r²SCAN+U run on NiP₃O₉ (space group P2₁2₁2₁) finished: volume per atom = 11.2 Å^3/atom
r²SCAN run on Sr₃BiO₃Cl₃ (space group Pnma) finished: volume per atom = 22.4 Å^3/atom
r²SCAN+rVV10 run on C₉H₆Br₃N (space group P1̄) finished: volume per atom = 12.7 Å^3/atom; vs measured: volume = 13.09 Å³/atom (120 K, diffraction)
r²SCAN+U+rVV10 run on NaPbMnBr₅ (space group C2/c) finished: volume per atom = 33.9 Å^3/atom
r²SCAN run on CaZrAs (space group I4/mmm) finished: volume per atom = 23.2 Å^3/atom
r²SCAN+rVV10 run on Sr₃US₆ (space group R3̄c) finished: volume per atom = 26.9 Å^3/atom
r²SCAN run on Cr₂NiRh (space group P4/mmm) finished: volume per atom = 12.6 Å^3/atom
r²SCAN+U run on YAm₃Ti₄O₁₂ (space group P1) finished: volume per atom = 11.9 Å^3/atom
r²SCAN run on InCr₂Se₄ (space group Fd3̄m) finished: volume per atom = 23.3 Å^3/atom
r²SCAN+rVV10 run on C₂₀H₂₂Br₂N₂O₂ (space group P1̄) finished: volume per atom = 9.7 Å^3/atom; vs measured: volume = 10.10 Å³/atom (113 K, diffraction)
r²SCAN+rVV10 run on KNa₅Se₃ (space group Cmcm) finished: volume per atom = 26.6 Å^3/atom
r²SCAN run on ScAgAu₂ (space group Pmmn) finished: volume per atom = 18.0 Å^3/atom
r²SCAN run on Y₃Rh₇Si₄ (space group C2/m) finished: volume per atom = 16.1 Å^3/atom
r²SCAN+rVV10 run on Ba6IrS2Br3 (space group C2/m) finished: volume per atom = 35.1 Å^3/atom
r²SCAN run on NbRuIrZn (space group F4̄3m) finished: volume per atom = 14.7 Å^3/atom
r²SCAN run on GdCoB₄ (space group Pbam) finished: volume per atom = 9.7 Å^3/atom